Simulation summary

trinickel diselenide [Cmcm]
functional: PBEsol+DMFT
largest local d moment surviving at long times in the paramagnet: 0.203 μ_B
largest unscreened (instantaneous) d-shell local moment: 1.031 μ_B
quasiparticle mass enhancement: 1.703

CsCl-type VRu, starting prototype: CsCl
functional: PET-OMat-S (machine-learned potential)
longitudinal wave speed c_L in a polycrystal: 5.850 km/s
transverse sound velocity v_t of the polycrystalline aggregate: 2.716 km/s
Debye temperature Θ_D from the average sound velocity: 381.7 K

TiNi6Zn [P-6m2]
functional: OFR2
density of states N(E) averaged over approximately E_F ± 0.2 eV: 0.990 states/eV per atom
spin polarisation of the electronic states near the Fermi level: -34.16 %
maximum local spin moment: 0.135 μ_B

Cu2BiScSe4 [Amm2]
functional: PET-OMAD-S (machine-learned potential)
lowest zone-center optical phonon frequency (negative if imaginary): 22.22 cm⁻¹

Co3NiGe4 [Pm], in the Ir3NiGe4 lattice
functional: r2SCAN meta-GGA
density of states N(E) averaged over approximately E_F ± 0.2 eV: 0.595 states/eV per atom

Ga2ScB3N6 [P-62m]
functional: r2SCAN+D3(BJ)
average volume per atom: 13.2 Å³ per atom

La2Pt2SiGe3 [Amm2], [001] axis strained uniaxially by -1.5%
functional: r2SCAN meta-GGA
cell parameter a: 4.409 Å
b lattice parameter: 4.450 Å
unit cell dimension c: 16.91 Å
D_calc: 9.152 g/cm3
average distance from each atom to its closest neighbor: 2.653 Å
shortest Pt nearest-neighbour distance: 2.366 Å

15R-zinc sulfide
functional: rVV10
average volume per atom: 20.3 Å³ per atom
measured: volume = 19.85 Å³/atom (15-layer polytype, diffraction)

BaMgSi [P6_3/mmc]
functional: MACE-MPA-0 (machine-learned potential)
formation energy per atom: -0.29 eV/atom

SnGeO3 [Cmcm]
functional: HSE06 hybrid DFT
D_calc: 6.026 g/cm3
average distance from each atom to its closest neighbor: 1.982 Å
cell parameter a: 2.907 Å
b lattice parameter: 12.06 Å
unit cell dimension c: 7.523 Å
average distance from the Sn site to its 8 nearest neighbors: 2.665 Å

RbYCl2Br2 [R3m]
functional: r2SCAN meta-GGA
directional harmonic mean hole mass ⟨1/m_h*⟩⁻¹: 1.331 m_e

Zr2SOH2Br2 [Pm], [100], [010] shear strain component = +3.6%
functional: r2SCAN+rVV10
calculated minimum direct energy gap: 2.846 eV